Simulation summary

When the (100) surface of PtGeSe (space group Pca21) (9.0 Å film) is calculated with GGA-PBEsol, the surface energy per unit area is 1.15 J/m². We ran GGA-PBEsol on PbSe4Sn3 (space group Pm-3m) and found that its average volume per atom is 26.6 Å3/atom. When CMgPbSe (space group R3m) is calculated with GGA-PBEsol, the DOS within ~0.4 eV of EF is 0.320 states/eV per atom. We ran GGA-PBE on AsGaInN (space group Pmc2_1) and found that its DOS within ~0.4 eV of EF is 0.174 states/eV per atom. We ran r²SCAN on the (11-20) surface of NaBiS2 (space group R-3m) (4.1 Å film) and found that its mean NN distance is 2.572 Å, its slab thickness between the outermost nuclei is 1.662 Å and its shortest interatomic distance is 2.518 Å. We ran r²SCAN on chalcopyrite AgGaSe2 (space group I-42d) and found that its computed electronic band gap is 0.84 eV. Experiment gives it a band gap of 1.7 eV (optical absorption edge). When the (001) surface of ZrNi4As2 (space group P42/mnm) (9.3 Å film) is calculated with GGA-PBEsol, the mean NN distance is 2.374 Å, the slab thickness between the outermost nuclei is 7.764 Å and the shortest interatomic distance is 2.275 Å. When Si-I is calculated with GGA-PBEsol, the average volume per atom is 20.0 Å3/atom. When it is measured, the volume is 20.02 Å³/atom (diffraction).